* CeMo₂CSi₂ [P4/mmm], +0.5% biaxial strain in the (110) plane: GGA-PBEsol a 4.184 angstrom, lattice parameter c 5.324 angstrom, density 7.130 g/cc, mean distance to the closest neighbouring atom 2.272 angstrom, smallest first-neighbour distance of molybdenum 2.092 angstrom, distance from molybdenum to the furthest atom in its first coordination sphere 2.092 angstrom [measured: unstrained CeMo2CSi2 (tetragonal CeCr2Si2C-type, P4/mmm): a = 4.213, c = 5.376 Å]
* NiFe [C2/m], -0.75% biaxial strain in the (100) plane: GGA-PBE a 8.367 angstrom, cell length b 2.504 angstrom, lattice parameter c 4.356 angstrom, density 8.463 g/cc, mean distance to the closest neighbouring atom 2.463 angstrom, smallest first-neighbour distance of iron 2.463 angstrom [measured: unstrained NiFe (tetrataenite, P4/mmm): density = 8.275 g/cm³ (calculated from cell)]